Computed values

| Compound | Space group | System | Theory | Remark | Result | measured |
|---|---|---|---|---|---|---|
| FeLuI | P3̄m1 | - | r2SCAN+rVV10 | the magnetic order is undecided | maximum atomic magnetic moment μ_max 1.71 Bohr magnetons; net magnetization 0.18 T; magnitude of the spin polarisation P at the Fermi energy 57 %; lowest energy among non-FM spin configurations, referenced to FM 0.0 meV per magnetic atom | - |
| Zr2InN | P63/mmc | - | DFT-r2SCAN | - | crystal density 7.40 g/cm^3; E_compound − E_competing phases -18 meV atom⁻¹; crystal binding energy relative to isolated atoms 5.87 eV atom⁻¹; total density of states (TDOS) at E_F 0.40 per eV per atom | density 7.53 g/cm³ (theoretical density from lattice parameters) |
| Rh₃Li | Imm2 | - | DFT-PBE | - | average volume per atom 13.6 Å3/atom | - |
| Ba₂Ge | Pnma | - | DFT-PBE | - | average volume per atom 39.4 Å3/atom | volume 38.42 Å³/atom (diffraction) |
| NbTeBr₃ | P2/c | start: r²SCAN | GW (G0W0 from r2SCAN) | - | computed electronic band gap 1.69 eV | - |
| NbI₃ | Pmmn | - | r2SCAN+rVV10 | - | maximum atomic magnetic moment μ_max 0.58 Bohr magnetons; net magnetization 0.00 T; lowest energy among non-FM spin configurations, referenced to FM -12 meV per magnetic atom | - |
| CrF2 | Pbca | - | r2SCAN+U | - | maximum atomic magnetic moment μ_max 3.12 Bohr magnetons; net magnetization 1.26 T; lowest energy among non-FM spin configurations, referenced to FM 5.9 meV per magnetic atom | CrF2 (P21/c): ordered moment 3.6 μB (for Cr, give or take 0.2, at 1.9 K, by neutron diffraction, on a powder) |
| Rh₅Mg₃B₂ | P4/mbm | - | DFT-PBE | - | crystal density 7.60 g/cm^3; E_compound − E_competing phases -36 meV atom⁻¹; crystal binding energy relative to isolated atoms 5.12 eV atom⁻¹; total density of states (TDOS) at E_F 0.32 per eV per atom | - |
| AgSrH₃ | Pm3̄m | - | DFT-r2SCAN | - | crystal density 5.27 g/cm^3; E_compound − E_competing phases 111 meV atom⁻¹; crystal binding energy relative to isolated atoms 2.62 eV atom⁻¹; total density of states (TDOS) at E_F 0.04 per eV per atom | - |
| Tc₄MoN₃ | P6̄m2 | - | DFT-r2SCAN | - | crystal density 10.10 g/cm^3; crystal binding energy relative to isolated atoms 5.90 eV atom⁻¹; total density of states (TDOS) at E_F 0.529 per eV per atom | - |
| TaAuCl₇ | C2 | - | r2SCAN+D4 | - | average volume per atom 28.7 Å3/atom | - |
| HfNdN₂ | Fd3̄m | - | DFT-PBE | - | crystal density 10.36 g/cm^3; E_compound − E_competing phases 15 meV atom⁻¹; total density of states (TDOS) at E_F 0.19 per eV per atom | - |
| Al₂CoLi₂ | I4/mmm | - | DFT-PBE | - | crystal density 2.91 g/cm^3; E_compound − E_competing phases 39 meV atom⁻¹; crystal binding energy relative to isolated atoms 3.32 eV atom⁻¹; total density of states (TDOS) at E_F 0.39 per eV per atom | - |
| ordered Mg₀.₅Cd₀.₅Te | P4̄m2 | - | DFT-HSE06 | - | net magnetization 0.00 Bohr magnetons per atom | - |
| Tl2AgFeF6 | P4/m | - | r2SCAN+U | - | crystal density 6.86 g/cm^3; E_compound − E_competing phases 22 meV atom⁻¹ | - |
| Fe₂BiKO₅ | P4/mmm | - | r2SCAN+rVV10 | - | average volume per atom 12.7 Å3/atom | - |
| Mn₄CaO₈ | C2/m | - | r2SCANh | - | computed electronic band gap 2.25 eV | - |
| SnAg₂Tl₂Te₄ | Ibam | - | DFT-HSE06 | - | computed electronic band gap 0.00 eV | - |
| AlHg₂F₄ | I4/mmm | - | DFT-PBE | - | net magnetization 0.00 Bohr magnetons per atom | - |
| Mn3Pd2F10 | Pnnm | - | r2SCAN+U | - | computed electronic band gap 1.32 eV | - |
| Y2Co3Al | P4332 | - | DFT-r2SCAN | - | E_form -0.20 eV atom⁻¹ | - |
| SrTb2Mg2 | I4/mmm | - | DFT-PBE | - | bulk modulus K 30 GPa | - |
| NiK₂P₂ | Cmcm | - | DFT-r2SCAN | - | E_form -0.37 eV atom⁻¹ | - |
| AgBa₂Sb | Fm3̄m | - | r2SCAN+rVV10 | - | E_form -0.86 eV atom⁻¹ | - |
| FeOF | Pmn21 | - | r2SCAN+U+rVV10 | - | maximum atomic magnetic moment μ_max 3.86 Bohr magnetons; net magnetization 0.00 T; lowest energy among non-FM spin configurations, referenced to FM -232 meV per magnetic atom | FeOF (P42/mnm): ordered moment 4.8 μB (for Fe, 4.2 K) |
| Sr₃Fe₂O₇H₂ | Cmmm | - | r2SCAN+rVV10 | - | crystal density 4.67 g/cm^3; E_compound − E_competing phases 32 meV atom⁻¹; crystal binding energy relative to isolated atoms 5.13 eV atom⁻¹ | - |
| KDP (KH₂PO₄) | I4̄2d | - | DFT-r2SCAN | - | net magnetization 0.00 Bohr magnetons per atom | - |
| Ni₃MnH₂ | P4/mmm | - | DFT-r2SCAN | - | average volume per atom 8.2 Å3/atom | - |
| NiMnNdGe₂ | Cccm | - | DFT-r2SCAN | 4f moments left out | maximum atomic magnetic moment μ_max 3.56 Bohr magnetons; net magnetization 0.00 T; magnitude of the spin polarisation P at the Fermi energy 0.0 %; lowest energy among non-FM spin configurations, referenced to FM -108 meV per magnetic atom | - |
| MgTiS2Cl2 | P-3m1 | - | r2SCAN+rVV10 | - | average volume per atom 20.7 Å3/atom | - |
| AgMnBr4 | Fdd2 | - | r2SCAN+U | - | net magnetization 0.67 Bohr magnetons per atom | - |
| CsPH₂ | Cmcm | - | DFT-r2SCAN | - | E_form -0.38 eV atom⁻¹ | - |